Within DFT (PBE), orthorhombic NiGe (Pnma) (+3.38% shear strain between [100] and [010]) is found to have a density of states within about 0.2 eV of the Fermi level of 0.279 states/eV per atom.
Within DFT (PBE), Ba2TiVS6 (P-3m1, No. 164) ((0001) in-plane biaxial strain of +2%) (remark: doubtful) is found to have a density of states within about 0.2 eV of the Fermi level of 0.344 states/eV per atom and a spin polarisation near the Fermi level of 21.09 %.
Within r2SCAN meta-GGA, Pb2ZrNbO6 (P4mm, No. 99) (+2.4% biaxial (001) strain at constant perpendicular cell length) is found to have a density of states within about 0.2 eV of the Fermi level of 0.257 states/eV per atom, an energy relative to the unstrained cell of 14.68 meV/atom and a mean in-plane stress, positive in tension of 6.877 GPa.
SrFeO2 (P4/mmm) was studied in r2SCAN+rVV10, where its density of states within about 0.2 eV of the Fermi level equals 0.287 states/eV per atom, its mean Fermi velocity equals 3.075 10⁵ m/s, its spin polarisation near the Fermi level equals -62.64 % and its largest spin moment on one atom equals 3.383 μB. Measurements on it find an ordered moment of 3.6 μB (for Fe, at 10 K, by neutron diffraction, on a powder).
Zr6CN3 (R3, No. 146) (+2.25% uniaxial deformation along [0001]) was studied in r2SCAN meta-GGA, where its density of states within about 0.2 eV of the Fermi level equals 0.602 states/eV per atom.
Within DFT (PBEsol), PbTaO3Se (Amm2, No. 38) is found to have a density of states within about 0.2 eV of the Fermi level of 0.516 states/eV per atom.
Within optB88-vdW, Ta2Nb2AsP3 (Cm) (+2.4% biaxial strain in the (010) plane, other dimensions held) is found to have a density of states within about 0.2 eV of the Fermi level of 0.144 states/eV per atom, an energy relative to the unstrained cell of 23.14 meV/atom and a mean in-plane stress, positive in tension of 8.787 GPa.
NaCuAs (P6_3/mmc, No. 194) was studied in r2SCAN meta-GGA, where its density of states within about 0.2 eV of the Fermi level equals 0.613 states/eV per atom, its shear modulus (Hill average) equals 21.38 GPa, its Young's modulus (Hill average) equals 55.45 GPa, its elastic constant C11 equals 124.9 GPa, its elastic constant C12 equals 69.93 GPa and its elastic constant C13 equals 17.63 GPa.
In5Sn (R32, No. 155) was studied in DFT (PBEsol) (remark: doubtful: the k-mesh, or the interpolation on it, may be too coarse), where its density of states within about 0.2 eV of the Fermi level equals 0.494 states/eV per atom.
rock-salt hafnium(III) nitride (Fm-3m, No. 225) was studied in DFT (PBE), where its density of states within about 0.2 eV of the Fermi level equals 0.313 states/eV per atom and its mean Fermi velocity equals 10.66 10⁵ m/s.
Within DFT (PBEsol), NaPb3 (P4/mmm) (-0.75% biaxial strain in the (110) plane) (remark: doubtful) is found to have a density of states within about 0.2 eV of the Fermi level of 0.510 states/eV per atom, a mean Fermi velocity of 5.466 10⁵ m/s and an energy relative to the unstrained cell of 0.719 meV/atom.
Bi2TiAlO6 (Amm2) (-1% uniaxial strain along [010]) was studied in DFT (PBEsol), where its density of states within about 0.2 eV of the Fermi level equals 0.362 states/eV per atom, its spin polarisation near the Fermi level equals 40.24 %, its largest spin moment on one atom equals 0.377 μB, its energy relative to the unstrained cell equals 0.797 meV/atom and its uniaxial stress, positive in tension equals -2.010 GPa.
Within r2SCAN meta-GGA, NiAg (R-3m) (at 1.5 GPa) (remark: doubtful) is found to have a density of states within about 0.2 eV of the Fermi level of 0.877 states/eV per atom and a spin polarisation near the Fermi level of -60.95 %.
KEuHfWO6 (F-43m, No. 216) was studied in DFT (PBEsol) (remark: doubtful), where its density of states within about 0.2 eV of the Fermi level equals 0.306 states/eV per atom and its spin polarisation near the Fermi level equals 30.84 %.
anti-CdI2-type ditantalum carbide ((0001) in-plane biaxial strain of -1%) was studied in MS2, where its density of states within about 0.2 eV of the Fermi level equals 0.221 states/eV per atom, its energy relative to the unstrained cell equals 5.376 meV/atom and its mean in-plane stress, positive in tension equals -6.103 GPa.
bcc metallic silver was studied in PBEsol+SOC, where its density of states within about 0.2 eV of the Fermi level equals 0.283 states/eV per atom, its mean Fermi velocity equals 13.62 10⁵ m/s, its elastic constant C11 equals 109.3 GPa, its elastic constant C12 equals 118.6 GPa and its elastic constant C44 equals 71.80 GPa.
Within r2SCAN meta-GGA, KWO3 (Pm-3m) is found to have a density of states within about 0.2 eV of the Fermi level of 0.202 states/eV per atom.
Within revPBE, Ba2Mn3As2O2 (I-4m2) is found to have a density of states within about 0.2 eV of the Fermi level of 0.329 states/eV per atom and a largest spin moment on one atom of 4.078 μB.
Within DFT-LDA, KIn2CSb (P4mm, No. 99) ((001) in-plane biaxial strain of -1.5%) (remark: doubtful) is found to have a density of states within about 0.2 eV of the Fermi level of 0.330 states/eV per atom.
TaSi2C3 (Imm2) was studied in r2SCAN meta-GGA, where its density of states within about 0.2 eV of the Fermi level equals 0.176 states/eV per atom.
Within DFT (PBE), BaLaCo2O6 (P4/mmm, No. 123) (spin polarization neglected) is found to have a density of states within about 0.2 eV of the Fermi level of 1.132 states/eV per atom.
Within DFT-LDA, ZrMoC2 (P4/mmm, No. 123) ((001) in-plane biaxial strain of -1.5%) is found to have a density of states within about 0.2 eV of the Fermi level of 0.424 states/eV per atom and a mean Fermi velocity of 6.218 10⁵ m/s.
Hf2Nb3N5 (R-3m, No. 166) was studied in DFT (PBE), where its density of states within about 0.2 eV of the Fermi level equals 0.405 states/eV per atom.
NbWS4 (P-6m2, No. 187) was studied in DFT-LDA, where its density of states within about 0.2 eV of the Fermi level equals 0.419 states/eV per atom.
Within r2SCAN+rVV10, SnSSe (P-6m2, No. 187) is found to have a density of states within about 0.2 eV of the Fermi level of 0.359 states/eV per atom.
L12 Fe3Pt (Pm-3m, No. 221) was studied in LAK, where its density of states within about 0.2 eV of the Fermi level equals 0.912 states/eV per atom, its mean Fermi velocity equals 3.028 10⁵ m/s, its spin polarisation near the Fermi level equals -80.12 % and its largest spin moment on one atom equals 3.209 μB. In experiments on it, the ordered moment is 2.7 μB (ordered fcc, for Fe).
Within r2SCAN+rVV10, Fe2Co3Ag3 (P4mm, No. 99) (+1.5% uniaxial deformation along [001]) is found to have a density of states within about 0.2 eV of the Fermi level of 0.640 states/eV per atom and a largest spin moment on one atom of 3.127 μB.
Within WC, TaTiC2 (P-6m2, No. 187) is found to have a density of states within about 0.2 eV of the Fermi level of 0.303 states/eV per atom and a mean Fermi velocity of 5.831 10⁵ m/s.
Within DFT-LDA, SiSn (Cm) (-0.75% biaxial strain in the (001) plane) is found to have a density of states within about 0.2 eV of the Fermi level of 0.061 states/eV per atom.
HgSnSeTe (P4/mmm, No. 123) was studied in DFT (PBEsol), where its density of states within about 0.2 eV of the Fermi level equals 0.362 states/eV per atom and its mean Fermi velocity equals 7.121 10⁵ m/s.
Ta2CN (P4/mmm, No. 123) was studied in revPBE, where its density of states within about 0.2 eV of the Fermi level equals 0.363 states/eV per atom and its mean Fermi velocity equals 9.670 10⁵ m/s.
Within DFT (PBE), Mn2SbPb (P-6m2, No. 187) ((0001) in-plane biaxial strain of +1%) is found to have a density of states within about 0.2 eV of the Fermi level of 0.540 states/eV per atom, a mean Fermi velocity of 4.913 10⁵ m/s, a spin polarisation near the Fermi level of -7.43 %, a largest spin moment on one atom of 3.350 μB, an energy relative to the unstrained cell of 1.164 meV/atom and a mean in-plane stress, positive in tension of 1.019 GPa.